First-principles data

cubic potassium metatantalate | r2SCAN | calculated energy gap 2.58 eV; vs measured: band gap 3.5 eV (powder, diffuse reflectance)
trigonal MoNbSi [P3m1, trigonal] | r2SCAN | calculated energy gap 0.00 eV
tetragonal Ge₃Si [P4̄m2, tetragonal], uniaxial strain ε = +3% along [001] | MS2 | calculated energy gap 0.51 eV
SrFI [P4/nmm] | vdW-DF-C09 | calculated energy gap 4.24 eV
tetragonal barium dioxide, at p = 7.5 GPa | HSE06@PBE | calculated energy gap 3.86 eV
cubic Cl₃IRb₄ [Pm3̄m, cubic] | SCAN | calculated energy gap 4.94 eV
Mg3CdAg4 [Im-3m] | LDA | calculated energy gap 0.00 eV
CuAu-ordered AlGaN₂ [P4̄m2, tetragonal], biaxially strained by +2.4% in the (001) plane, cell otherwise fixed | PBE | calculated energy gap 2.53 eV
trigonal CNbSiW [P3m1, trigonal] | WC | calculated energy gap 0.00 eV
trigonal AlInN₃Sc [P3m1, trigonal] | GW (G₀W₀@PBE) | calculated energy gap 2.81 eV
rock salt calcium monoselenide [Fm3̄m, cubic] | HSE06@PBE | calculated energy gap 3.07 eV; vs measured: band gap 3.85 eV (NaCl type, single crystal, 2 K, indirect, X conduction band to Γ valence band)
KBiS2 [R-3m] | LDA | calculated energy gap 1.40 eV; vs measured: optical gap 1.55 eV (at room temperature, by diffuse reflectance, on a powder)
rhombohedral LaRbSe₂ [R3̄m, rhombohedral] | LAK | calculated energy gap 2.75 eV
tetragonal HgTe₃Zn₂ [I4̄m2, tetragonal] | AM05 | calculated energy gap 0.45 eV
trigonal InN₃Sc₂ [P3̄m1, trigonal] | PBEsol | calculated energy gap 0.97 eV
α-Sn [Fd-3m], +1% biaxial strain in the (001) plane | PBEsol+D3(BJ) | calculated energy gap 0.00 eV; vs measured: unstrained Sn (Fd-3m): band gap 0 eV (at an unstated temperature)
InAlPAs [Pmm2], -1.5% biaxial strain in the (001) plane | WC | calculated energy gap 0.94 eV
rhombohedral Al₃As₄In [R3m, rhombohedral] | HSE06+D3(BJ) | calculated energy gap 1.73 eV
cubic BPbTi₃ [Pm3̄m, cubic] | LDA | calculated energy gap 0.00 eV
rhombohedral AlBP₂ [R3m, rhombohedral], uniaxial strain ε = -0.8% along [0001] | HSE06@PBE | calculated energy gap 1.24 eV
rock-salt MgSe [Fm-3m] | HSE06@PBE | calculated energy gap 2.73 eV; vs measured: MgSe (zincblende, F-43m): band gap 4.0 eV
Zn2SeTe [P-4m2], +1% uniaxial strain along [001] | PBEsol | calculated energy gap 0.89 eV; vs measured: unstrained ZnSe0.5Te0.5 (alloy, F-43m): band gap 2.12 eV
trigonal AgIn [P3̄m1, trigonal] | PBEsol | calculated energy gap 0.00 eV
cubic LaI₃ (lanthanum(III) iodide) [Fm3̄m, cubic] | PBEsol | calculated energy gap 1.12 eV; vs measured: LaI3 (Cmcm): band gap 3.3 eV